DFT results

Within LDA, WCrSi4 [Cmmm] (+0.8% biaxial strain in the (001) plane) is found to have a longest Si bond length in the first coordination shell of 2.613 angstrom and a lattice strain perpendicular to the (001) planes of -0.285 %.

Ta2V2CN3 [C2/m] (on the lattice of Ta2Nb2CN3) was studied in PBE, where its density of electronic states g(E) within roughly 0.2 eV on either side of the Fermi level equals 0.502 states/eV per atom.

WMoS4 [Pmma] (on the lattice of WMoSe4) was studied in r²SCAN+rVV10, where its electron band mass equals 0.50 m_e.

NiCoFePt [No. 25] was studied in MACE-MPA-0 (machine-learned potential), where its bulk modulus K equals 194 GPa.

Measurements on KI (Fm-3m) find a band gap of 6.2 eV (rocksalt). Within HSE06@PBE, B1 potassium iodide is found to have a calculated minimum direct band gap of 4.912 eV.

Fe₆NbGe₆ [No. 191] (ferromagnetic) was studied in r²SCAN+rVV10, where its magnetic moment equals 1.10 Bohr magnetons per atom.

Sc₂YLaO₆ [No. 123] was studied in MACE-MPA-0 (machine-learned potential), where its volume per atom equals 13.2 Å^3/atom.

Within PBEsol, In6AsSb5 [Cm] is found to have a volume per atom of 33.5 Å^3/atom.

Within PBE, ordered NiGe₀.₅Si₀.₅ [No. 26] ((010) plane strained biaxially by -0.5%) is found to have a cell length a of 3.393 angstrom, a length of lattice vector b of 5.777 angstrom, a c-axis length of 5.272 angstrom, a density ρ of 7.010 g/cc, a mean distance to the closest neighbouring atom of 2.315 angstrom and a shortest Si–X distance (X in the first shell) of 2.287 angstrom.

B1 erbium monosulfide (uniaxial [001] strain of +2.4%) was studied in PBE (remark: not the ground state), where its magnetic moment equals 1.11 Bohr magnetons per atom.

Within LDA, AlBAs₂ [No. 189] is found to have a density of electronic states g(E) within roughly 0.4 eV on either side of the Fermi level of 0.133 states/eV per atom.

cubic gallium mononitride (+2.25% axial strain along [001] at fixed cross-section) was studied in PBE, where its mean distance to the closest neighbouring atom equals 1.985 angstrom, its shortest Ga–X distance (X in the first shell) equals 1.985 angstrom and its longest Ga bond length in the first coordination shell equals 1.985 angstrom.

Within r2SCAN, Sc3HfRu8 [R3m] is found to have a density of electronic states g(E) within roughly 0.4 eV on either side of the Fermi level of 0.964 states/eV per atom.

Sn₂Sc₂O₇ [No. 227] was studied in PBE, where its volume per atom equals 12.3 Å^3/atom.

trigonal elemental selenium ((0001) plane strained biaxially by +2%, remaining dimensions unchanged) was studied in LDA, where its ΔE vs. the undeformed cell equals 2.437 meV per atom and its average of the two in-plane principal stresses (tension taken as positive) equals 1.164 GPa.

LiAuBr2 [R-3m] was studied in r2SCAN, where its density ρ equals 6.664 g/cc, its mean distance to the closest neighbouring atom equals 2.805 angstrom, its cell length a equals 4.032 angstrom, its c-axis length equals 19.32 angstrom and its average nearest-neighbor distance at the 6-coordinate Li site equals 2.779 angstrom.